Calculated properties

* Sr4Bi2O [I4/mmm]: r²SCAN+rVV10 volume 31.1 Å³ per atom
* Rb2KInF6 [Fm-3m]: DFT-HSE06 volume 19.5 Å³ per atom [measured: volume 18.78 Å³/atom (298 K, diffraction)]
* SnCdLi₂Te₄ [I4̄2m]: DFT-HSE06 volume 33.1 Å³ per atom
* Ti₃LaBaKO₉ [Cm]: DFT-r2SCAN volume 12.4 Å³ per atom
* In₂ZnCa [I4/mcm]: r²SCAN+rVV10 volume 23.4 Å³ per atom
* CaPtSn [Pnma]: r²SCAN+rVV10 volume 22.1 Å³ per atom
* ZnNaCsTe₂ [C2/c]: r²SCAN+rVV10 volume 35.9 Å³ per atom
* Zr2O [P-3m1]: DFT-r2SCAN volume 16.1 Å³ per atom
* Na3TmHg2Pb2 [R-3m]: DFT-r2SCAN volume 25.8 Å³ per atom
* Cu₄NaAs₂ [R3̄m]: r²SCAN+rVV10 volume 15.9 Å³ per atom
* RuP₃ [Pnma]: DFT-r2SCAN volume 15.6 Å³ per atom
* Zn₄PdPr [P6̄m2]: DFT-r2SCAN volume 17.6 Å³ per atom
* MgAl3ZrN5 [R3m]: DFT-r2SCAN volume 11.3 Å³ per atom
* indium(I) bromide [Cmcm]: optB86b-vdW volume 31.7 Å³ per atom [measured: volume 32.67 Å³/atom (diffraction)]
* gallium antimonate [P4̄2₁m]: DFT-HSE06 volume 10.7 Å³ per atom
* Ruddlesden-Popper CoSr₂O₄: DFT-r2SCAN volume 12.8 Å³ per atom